Computed values

[DFT (r2SCAN)] Al4 As3 Ga2 Sb3 in Cm, +6.75% shear strain between [100] and [010]: calculated band gap = 0.59 eV
[DFT (r2SCAN)] SrFeBO4 in Ccc2: magnetic moment = 0.00 μB per atom
[rev-vdW-DF2] strontium subnitride in R-3m, on the lattice of Ca2N: calculated band gap = 0.00 eV
[DFT (r2SCAN)] YNi4B in P6/mmm, +3.6% biaxial strain in the (10-10) plane, other dimensions held: calculated band gap = 0.00 eV; vs experiment: unstrained YNi4B (P6/mmm): band gap = 0 eV (a metal, no gap)
[PET-OMat-S (machine-learned potential)] Br1 C2 Y3 in P-3m1, -0.75% biaxial strain in the (0001) plane: energy relative to the unstrained cell = 1.355 meV/atom, mean in-plane stress, positive in tension = -1.481 GPa
[SevenNet-l3i5 (machine-learned potential)] Ca1 Nb1 O6 Sc2 in R32: lowest optical phonon at the zone centre (negative if imaginary) = -224.4 cm⁻¹
[MEAM (force field)] Cu5Co3 in P-6m2, at 8 GPa: volume = 12.3 Å³ per atom
[DFT-PBEsol] Ge1 Hf1 O12 Si4 in C2: volume = 14.1 Å³ per atom
[WC] L12-ordered NiPt3: density of states within about 0.4 eV of the Fermi level = 1.490 states/eV per atom, largest spin moment on one atom = 0.805 μB
[DFT (r2SCAN)] GaSe, sheet: calculated smallest direct gap = 2.584 eV
[PBE+U] Li8TiO6 in R-3 (remark: doubtful): electron effective mass = 4.28 electron masses
[PBE+U] La3 Ni2 O8 Sr1 in Amm2: formation energy = -2.89 eV per atom
[PET-OMAD-S (machine-learned potential)] N1 Nb1 Ti1 in Pmn21: shear modulus (Hill average) = 100.8 GPa, Young's modulus (Hill average) = 258.3 GPa
[DFT-PBE] tetragonal silicon disulfide: volume = 22.9 Å³ per atom; vs experiment: volume = 21.34 Å³/atom (diffraction)
[DFT-PBEsol] AlGaPAs in Pmm2: volume = 21.5 Å³ per atom
[DFT (r2SCAN)] Ir3 Se8 in R-3 (remark: doubtful): density of states within about 0.4 eV of the Fermi level = 0.282 states/eV per atom
[GFN1-xTB (tight binding)] CuPt-ordered In2PAs in R3m: shear modulus (Hill average) = 19.53 GPa, Young's modulus (Hill average) = 52.87 GPa, elastic constant C11 = 90.47 GPa, elastic constant C12 = 47.48 GPa, elastic constant C13 = 42.39 GPa, elastic constant C33 = 95.67 GPa
[DFT (r2SCAN)] Bi1 Li1 O6 Te1 in Imma, +0.5% biaxial strain in the (001) plane: lattice constant a = 7.317 Å, lattice constant b = 7.377 Å, lattice constant c = 10.35 Å, density = 5.228 g/cm³, mean distance to the nearest neighbour = 2.010 Å, shortest distance from O to its first shell of neighbours = 1.911 Å
[DFT-PBEsol] Ba2 O6 Re1 Ti1 in Fm-3m: density of states within about 0.2 eV of the Fermi level = 0.437 states/eV per atom, spin polarisation near the Fermi level = 11.38 %, largest spin moment on one atom = 0.159 μB
[PET-OMAD-S (machine-learned potential)] Lu1 Mg6 Sc1 in P-6m2: lowest optical phonon at the zone centre (negative if imaginary) = 75.53 cm⁻¹
[DFT-PBEsol] Fe1 Ni6 Pt1 in Pmm2, -0.5% biaxial strain in the (001) plane: density of states within about 0.2 eV of the Fermi level = 1.304 states/eV per atom, spin polarisation near the Fermi level = -72.45 %, largest spin moment on one atom = 2.977 μB
[DFT-PBE] NiAl3 in R-3m, +0.75% uniaxial strain along [0001]: density of states within about 0.2 eV of the Fermi level = 0.330 states/eV per atom, mean Fermi velocity = 6.598 10⁵ m/s, energy relative to the unstrained cell = 0.379 meV/atom, uniaxial stress, positive in tension = 1.123 GPa
[HSE06@PBE] ordered In0.75Ga0.25P0.5As0.5 in Cm: calculated band gap = 0.85 eV
[DFT-PBE] ordered In0.25Ga0.75As in Cm, +0.8% biaxial strain in the (100) plane: lattice constant a = 15.39 Å, lattice constant b = 4.172 Å, lattice constant c = 7.230 Å, density = 5.049 g/cm³, mean distance to the nearest neighbour = 2.526 Å, shortest distance from As to its first shell of neighbours = 2.490 Å